Compound, Symmetry, Case, Theory, Volume [Å³/atom], expt.
antiperovskite Mn₃GaC, Pm3̄m, -, DFT-PBEsol, 10.6, volume = 11.83 Å³/atom (diffraction)
orthorhombic Zn₂Sn₂O₅, Cmcm, non-spin-polarized, r2SCAN+U+rVV10, 12.8, -
cubic Co₃Si, Fm3̄m, -, DFT-r2SCAN, 10.6, -
triclinic Cs₄NaPbNS₃, P1, -, DFT-r2SCAN, 36.9, -
cubic Ta₂Ni₃CuAl₂, Pn3̄m, -, DFT-r2SCAN, 13.2, -
triclinic La₁₀ThCoNiSb₁₁, P1, -, DFT-r2SCAN, 32.5, -
Mo4RhB4, C2/m, -, DFT-r2SCAN, 10.8, -
monoclinic Ba₃WInP₄, P2₁/c, -, DFT-r2SCAN, 30.6, -
MnFeAl2Rh4O12, P-6m2, -, r2SCAN+U, 10.3, -
ZrTa2C2, Cm, -, DFT-r2SCAN, 13.5, -
trigonal Nb₆Mn₆BeSi₃As₂, P3, -, DFT-r2SCAN, 14.4, -
triclinic NbPTe₃Se, P1, -, r2SCAN+rVV10, 25.6, -